Calculations on orthorhombic iron antimonide (FeSb) (Cmcm) with LAK yield an average DOS within approximately ±0.4 eV of the Fermi level of 0.580 states/eV per atom and a largest local magnetic moment (spin contribution) of 2.353 μB. Calculations on cubic rubidium potassium aluminum fluoride (Rb2KAlF6) (Fm-3m) with optB88-vdW yield an effective mass of electrons of 0.49 m₀. With GW (G0W0@PBEsol), we obtain for zincblende SZn (external pressure of 3 GPa) a calculated direct gap Eg,dir of 3.268 eV. As measured, SZn (sphalerite, F-43m) at ambient pressure has a band gap of 3.6 eV. With PBE, we obtain for tetragonal intermetallic CrFeCuGa (P4mm) (external pressure of 12 GPa) a unit cell dimension a of 2.860 Å, a lattice parameter c of 5.884 Å, a theoretical density of 8.321 g/cc, an average nearest-neighbor distance ⟨dNN⟩ of 2.465 Å, a shortest Ga–neighbor distance in the first coordination shell of 2.450 Å and a maximum first-shell bond length around gallium of 2.860 Å. With LDA, we obtain for Pd2Co3 (R-3m) (+0.8% biaxial strain in the (001) plane) an average DOS within approximately ±0.2 eV of the Fermi level of 1.040 states/eV per atom, a spin polarization P close to the Fermi level of -69.79 % and a largest local magnetic moment (spin contribution) of 1.832 μB. With PBEsol, we obtain for monoclinic GeHf2O6 (C2) (remark: doubtful) a harmonic mean of the directional hole effective masses of 4.149 m₀. Calculations on ZrSn2S6 (P-3m1) with PBE+rVV10L yield a harmonic mean of the directional hole effective masses of 0.880 m₀. Calculations on trigonal BiMnPdSb (P3m1) (ε_biax = -0.75% in the (0001) plane) with PET-OMat-S (machine-learned potential) yield an energy difference ΔE with respect to the unstrained lattice of 0.628 meV atom⁻¹ and a mean in-plane normal stress in the tension-positive convention of -0.606 GPa. With PET-OMat-S (machine-learned potential), we obtain for tetragonal cadmium zinc fluoride (CdZnF4) (I4_1/a) (remark: without LO-TO splitting) an ω_max(Γ) of 454 1/cm. With PBEsol, we obtain for monoclinic B3GaN6Sc2 (Cm) a formation energy of -0.91 eV per atom. With PET-OMat-S (machine-learned potential), we obtain for monoclinic tantalum niobium nitride (TaNb2N3) (P2_1/m) ([001] axis strained uniaxially by +2%) an energy difference ΔE with respect to the unstrained lattice of 2.780 meV atom⁻¹ and a longitudinal stress in uniaxial tension (+) or compression (−) of 3.929 GPa. With HSE06@PBE, we obtain for rhombohedral potassium indium tantalum chloride (K4InTaCl12) (R-3m) (ε_biax = -1.5% in the (0001) plane) a calculated direct gap Eg,dir of 3.084 eV. With HSE06, we obtain for tetragonal Ge9Si (I-4m2) a calculated bandgap of 0.92 eV. Calculations on Hf2Zr3Se10 (R-3m) with MACE-MPA-0 (machine-learned potential) yield a formation energy of -1.09 eV per atom. Calculations on cubic Au (Fm-3m) (external pressure of 12 GPa) with PBEsol yield a volume of 16.1 Å³ per atom. As measured, Au (Fm-3m) at ambient pressure has a volume of 16.88 Å³/atom (293 K, diffraction). With PBE+D3(BJ), we obtain for trigonal intermetallic BaPb2Bi2 (P-3m1) a formation energy of -0.31 eV per atom.